Calculated properties

Calculations on Ca2ZrS2Se2 (I4/mmm) (under 3 GPa pressure) with PET-MAD-S 1.6 (machine-learned potential) yield a volume of 24.8 Å³/atom. With r2SCAN meta-GGA, we obtain for W6NiGa (Pm-3) (+1.2% biaxial strain parallel to (110)) a volume of 15.2 Å³/atom. With PET-OMat-S (machine-learned potential), we obtain for PdAuAg2Sn6 (P2) (-1.6% uniaxial strain along [100]) (remark: doubtful: it relaxed to a cell whose proportions differ from the given one's by over 8%) a volume of 24.0 Å³/atom. With r2SCAN meta-GGA, we obtain for Hg2PbS3 (P-3m1) a volume of 22.8 Å³/atom. With SevenNet-l3i5 (machine-learned potential), we obtain for Sr4Sb2S (I4/mmm) a volume of 36.9 Å³/atom. With HSE06+D3, we obtain for SbSe2 (C2/m) (+1% biaxial strain in the (001) plane) a volume of 28.9 Å³/atom. Calculations on Cu3Bi (I4/mmm) with r2SCAN meta-GGA yield a volume of 15.7 Å³/atom. With SevenNet-l3i5 (machine-learned potential), we obtain for PtPd2Zn6 (C2/m) a volume of 14.6 Å³/atom. With GGA-PBEsol, we obtain for Ti3ZrBi2P2 (P-6m2) (ordered, space group P3m1, 23% unlike pairs) a volume of 19.0 Å³/atom. Calculations on BiSbS4 (P1) (ordered, space group P1, 60% unlike pairs) with HSE06+D3 yield a volume of 24.4 Å³/atom. Calculations on Mg2Hg2SSe3 (R3m) (uniaxial strain ε = +0.75% along [1-100]) with PET-OMAD-S (machine-learned potential) yield a volume of 26.6 Å³/atom. With r2SCAN meta-GGA, we obtain for La2RhPt3Sn4 (P-4m2) a volume of 22.5 Å³/atom. With HSE06 hybrid DFT, we obtain for MoPtPdCu (F-43m) a volume of 14.5 Å³/atom. Calculations on ScI3 (Cmcm) with r2SCAN+D3(BJ) yield a volume of 37.5 Å³/atom. With revTPSS, we obtain for Hf2MoPb (P4/mmm) a volume of 20.0 Å³/atom. With GGA-PBEsol, we obtain for Sc6CoNi (Pmmm) (-2.4% uniaxial strain along [010]) a volume of 19.3 Å³/atom. Calculations on Zr3TiPt4Pd8 (I4/mmm) with r2SCAN meta-GGA yield a volume of 15.8 Å³/atom. Calculations on MoPd2 (I4/mmm) with r2SCAN meta-GGA yield a volume of 15.0 Å³/atom. Calculations on PtSe2 (R-3m) with r2SCAN+rVV10 yield a volume of 22.1 Å³/atom. As measured, PtSe2 (P-3m1) has a volume of 20.18 Å³/atom (diffraction). Calculations on Hg3Cu7 (C2/m) (uniaxial strain ε = +1.5% along [001]) with r2SCAN meta-GGA yield a volume of 14.4 Å³/atom. With r2SCAN meta-GGA, we obtain for inverse perovskite Sr3GeO (Pnma) (uniaxial strain ε = -2.4% along [010]) a volume of 25.5 Å³/atom. Experimentally, unstrained Sr3GeO (Pnma) has a volume of 25.73 Å³/atom (diffraction). Calculations on V2CTe (P63/mmc) with PET-MAD-S 1.6 (machine-learned potential) yield a volume of 14.0 Å³/atom. With HSE06 hybrid DFT, we obtain for PbTi2SnO6 (Fm-3m) a volume of 12.0 Å³/atom. With MACE-MPA-0 (machine-learned potential), we obtain for WC (P213) a volume of 10.3 Å³/atom. In experiments on WC (P-6m2), the volume is 10.32 Å³/atom (diffraction).